Calculated properties

Within PBE, tetragonal Ta$_{2}$WRu [P4/mmm] is found to have a DOS within ~0.2 eV of E$_{F}$ of 0.457 states/eV per atom.

Within PBEsol+SOC, C15 ScAl$_{2}$ [Fd$\bar{3}$m] is found to have a DOS within ~0.2 eV of E$_{F}$ of 0.607 states/eV per atom.

Fe2ZrSi2 [I4/mmm] was studied in PBEsol, where its DOS within ~0.2 eV of E$_{F}$ equals 0.762 states/eV per atom, its polycrystalline shear modulus in the Voigt-Reuss-Hill approximation equals 94.14 GPa, its Young's modulus (Voigt–Reuss–Hill average) equals 243.8 GPa, its elastic modulus C$_{11}$ equals 300.6 GPa, its elastic modulus C$_{12}$ equals 133.6 GPa and its elastic modulus C$_{13}$ equals 156.3 GPa.

Within PBEsol, hexagonal close-packed magnesium is found to have a DOS within ~0.2 eV of E$_{F}$ of 0.425 states/eV per atom, an average electron speed at the Fermi level of 9.393 10⁵ m/s, a polycrystalline shear modulus in the Voigt-Reuss-Hill approximation of 19.45 GPa, a Young's modulus (Voigt–Reuss–Hill average) of 49.85 GPa, an elastic modulus C$_{11}$ of 62.50 GPa and an elastic modulus C$_{12}$ of 27.09 GPa. When Mg (P63/mmc) is measured, the shear modulus is 16.5 GPa (298 K), the Young's modulus is 44.8 GPa (hcp), the C11 is 59.74 GPa (hcp, single crystal, 298 K) and the C12 is 24.9 GPa (single crystal).

α-titanium [P6$_{3}$/mmc] was studied in PW91, where its DOS within ~0.2 eV of E$_{F}$ equals 1.102 states/eV per atom, its average electron speed at the Fermi level equals 2.483 10⁵ m/s, its ħω_p (directional average) equals 3.821 eV, its in-plane Drude plasma frequency equals 3.770 eV, its free-carrier plasma energy in the c direction equals 3.919 eV and its orientation-averaged ρλ product equals 11.66 10⁻¹⁶ Ω m². Experimentally, it has a plasma energy of 2.52 eV (Drude fit by eye to infrared optical constants).

Within r2SCAN, cubic zirconium carbide (uniaxially strained by +3% along [110], zero transverse strain) is found to have a DOS within ~0.2 eV of E$_{F}$ of 0.135 states/eV per atom, a ħω_p (directional average) of 3.300 eV, an orientation-averaged ρλ product of 30.33 10⁻¹⁶ Ω m², a ΔE vs. the undeformed cell of 15.83 meV/atom and a σ (uniaxial, tension positive) of 12.60 GPa.

Within SCAN, cubic zirconium (Zr) [Fm$\bar{3}$m] is found to have a DOS within ~0.2 eV of E$_{F}$ of 1.437 states/eV per atom and an average electron speed at the Fermi level of 4.960 10⁵ m/s.

Within LDA, cubic TaWTi$_{2}$ [Fm$\bar{3}$m] is found to have a DOS within ~0.2 eV of E$_{F}$ of 1.766 states/eV per atom and an average electron speed at the Fermi level of 4.064 10⁵ m/s.

Within LDA, tetragonal VRuN [P4/nmm] is found to have a DOS within ~0.2 eV of E$_{F}$ of 0.747 states/eV per atom.

hexagonal tantalum carbide (TaC) [P$\bar{6}$2m] (at the lattice parameters of TaN) was studied in r2SCAN, where its DOS within ~0.2 eV of E$_{F}$ equals 0.577 states/eV per atom, its ħω_p (directional average) equals 2.980 eV, its in-plane Drude plasma frequency equals 2.885 eV, its free-carrier plasma energy in the c direction equals 3.162 eV, its orientation-averaged ρλ product equals 12.84 10⁻¹⁶ Ω m² and its basal-plane resistivity scaling figure of merit (ρ$_{0λ}$) equals 14.20 10⁻¹⁶ Ω m². When unstrained TaC (Fm-3m) is measured, the plasma energy is 7.9 eV (fit to optical phase data).

Within PBE+rVV10L, cubic VWSi [F$\bar{4}$3m] is found to have a DOS within ~0.2 eV of E$_{F}$ of 0.811 states/eV per atom, an average electron speed at the Fermi level of 3.203 10⁵ m/s, a spin polarization near the Fermi level of -10.00 % and a maximum local spin moment of 1.040 μB.

B2 YAu [Pm$\bar{3}$m] was studied in PBEsol, where its DOS within ~0.2 eV of E$_{F}$ equals 0.607 states/eV per atom, its average electron speed at the Fermi level equals 6.030 10⁵ m/s, its ħω_p (directional average) equals 5.374 eV and its orientation-averaged ρλ product equals 11.81 10⁻¹⁶ Ω m².

Heusler LiPd$_{2}$Ge (uniaxially strained by -3% along [001], zero transverse strain) was studied in LDA, where its DOS within ~0.2 eV of E$_{F}$ equals 0.448 states/eV per atom and its average electron speed at the Fermi level equals 6.976 10⁵ m/s.

trigonal NbAlN$_{2}$ [P3m1] (at the lattice parameters of WAlN$_{2}$) was studied in PBEsol, where its DOS within ~0.2 eV of E$_{F}$ equals 0.539 states/eV per atom, its average electron speed at the Fermi level equals 2.463 10⁵ m/s, its ħω_p (directional average) equals 3.129 eV, its in-plane Drude plasma frequency equals 3.160 eV, its free-carrier plasma energy in the c direction equals 3.067 eV and its orientation-averaged ρλ product equals 14.21 10⁻¹⁶ Ω m².

Within LDA, TiFe [Pm-3m] is found to have a DOS within ~0.2 eV of E$_{F}$ of 0.313 states/eV per atom, an average electron speed at the Fermi level of 4.277 10⁵ m/s, a polycrystalline shear modulus in the Voigt-Reuss-Hill approximation of 102.8 GPa, a Young's modulus (Voigt–Reuss–Hill average) of 267.9 GPa, an elastic modulus C$_{11}$ of 439.2 GPa and an elastic modulus C$_{12}$ of 120.5 GPa. As measured, it has a C11 of 310 GPa (B2 (CsCl type), ultrasonic resonance and velocity) and a C12 of 86 GPa (B2 (CsCl type), ultrasonic resonance and velocity).

rhombohedral AlZrC$_{2}$ [R$\bar{3}$m] was studied in PBE, where its DOS within ~0.2 eV of E$_{F}$ equals 0.590 states/eV per atom and its average electron speed at the Fermi level equals 4.374 10⁵ m/s.